crystal  space group  case  expt.  method  remark  result
orthorhombic BaY2NiO5  Immm, orthorhombic  -  -  DFT (r2SCAN)  -  formation energy -3.1 eV/atom
orthorhombic Ga2ZrO5  Pnma, orthorhombic  -  -  DFT (r2SCAN)  -  clamped-ion permittivity ε∞ computed with the r2SCAN functional 4.30
paraelectric PbBi2Nb2O9  -  -  -  DFT (r2SCAN)  -  formation energy -2.1 eV/atom
rhombohedral HgZnSeS  R3m, rhombohedral  -  -  DFT (r2SCAN)  -  LTC in the direction of easiest heat flow at room temperature from the phonon Boltzmann equation at the r2SCAN level 2.34 W m⁻¹ K⁻¹
tetragonal HoFe2Ge2  I4/mmm, tetragonal  compare: elements  -  DFT-PBEsol  4f moments left out  largest atomic magnetic moment calculated with the PBEsol functional 0.65 μ_B
TiCu5  P-62m  (11-20) surface  -  DFT (r2SCAN)  -  specific surface energy 1.8 J/m2
LiGaSi2O6 clinopyroxene  C2/c, monoclinic  neutral V_O center  -  r2SCAN+rVV10 with the RPA's correction  -  RPA-corrected E_vac (most electronegative element) 5.44 eV
orthorhombic CuGaSeS  I2_12_12_1, orthorhombic  -  -  perturbation theory (r2SCAN)  -  electronic relative permittivity εel provided to AMSET 8.4
tetragonal Sr2GaTaO6  I4/m, tetragonal  -  -  r2SCANh  without LO-TO splitting  maximum zone-center phonon frequency (no LO-TO splitting) 871 cm^-1
α-NaVO2  -  -  -  DFT (r2SCAN)  the magnetic order is undecided  magnetic moment per atom 0.0 μ_B/atom
Ba2Tl3Sn  P3m1  -  -  r2SCAN, from the optical spectrum  -  ħω_p (Drude) 2.60 eV
cubic BaHg2Bi  Fm-3m, cubic  -  -  DFT (r2SCAN)  -  rms Fermi velocity 6.30 10⁵ m/s
monoclinic CuGeSiP3  Cm, monoclinic  -  -  r2SCAN+rVV10  -  formation energy -0.2 eV/atom
chalcopyrite Ga2AsP  -  -  Ga2AsP (alloy, F-43m): band gap = 2.0 eV (300 K)  HSE06+D3  -  calculated band gap Eg 2.0 eV
orthorhombic La2Al4O9  Pbam, orthorhombic  -  -  DD-r2SCANH with spin-orbit coupling  -  calculated band gap Eg 6.7 eV
orthorhombic Ca2InSbN4  Pmn2_1, orthorhombic  -  -  DFT (r2SCAN)  -  theoretical density 4.67 g/cm³; formation energy with respect to competing phases 105 meV per atom; E_coh per atom 4.03 eV/atom
orthorhombic Sr3Ir  Cmcm, orthorhombic  -  -  DFT (r2SCAN)  -  modulus of rigidity (G) 13 GPa; E 32 GPa
2H-NbS2  P6_3/mmc, hexagonal  -  -  r2SCAN, for the best-conducting or the mean polarisation  -  lowest plasmon resonance energy (max-conductivity or avg. polarization) 0.96 eV
trigonal In2Ga3As3S3  P31m, trigonal  temperature: 300  -  derived from AMSET without the carriers' screening of phonons (r2SCAN's bands fitted to HSE06's, with spin-orbit coupling), and from the phonons' Boltzmann equation (r2SCAN)  -  figure of merit zT at 900 K and optimal electron doping, with κl scaled from its 300 K value 0.1998
rhombohedral Zr3N(10-10) slab  R-3c, rhombohedral  -  -  DFT (r2SCAN)  -  specific surface energy 2.0 J/m2
cubic Ni21Ge2B6(100) slab  Fm-3m, cubic  -  -  DFT (r2SCAN)  -  specific surface energy 2.3 J/m2
monoclinic SrCa3O4  C2/m, monoclinic  temperature: 300  -  hybrid DFT (HSE06)  -  BTE-calculated κ_latt in the direction of easiest heat flow at room temperature (DFT-HSE06) 8.84 W m⁻¹ K⁻¹; mean lattice contribution to the thermal conductivity at room temperature with all elements monoisotopic (Boltzmann equation, HSE06) 7.46 W m⁻¹ K⁻¹; relative contribution of four-phonon processes to the scattering of heat-carrying modes at room temperature, from the Boltzmann transport equation with HSE06 7.3 %; phonon MFP at 50% of cumulative κL at room temperature from the HSE06 Boltzmann transport equation 33.1 nm; lattice thermal conductivity along the a axis at room temperature from the Boltzmann transport equation with HSE06 7.08 W m⁻¹ K⁻¹; κL along b at room temperature (BTE, HSE06) 8.84 W m⁻¹ K⁻¹
2H-YCuO2  -  -  -  r2SCAN's bands and phonons, by Fröhlich's formula  -  Fröhlich polaron coupling constant for the carrier type with stronger coupling, using phonons from r2SCAN 3.9
triclinic CaAg2(CO3)2  P-1, triclinic  -  -  BSE on r2SCAN  -  C K-edge linear dichroism 25.20 Mb; energy of the first C K-edge peak below the conduction band minimum (BSE) 2.7 eV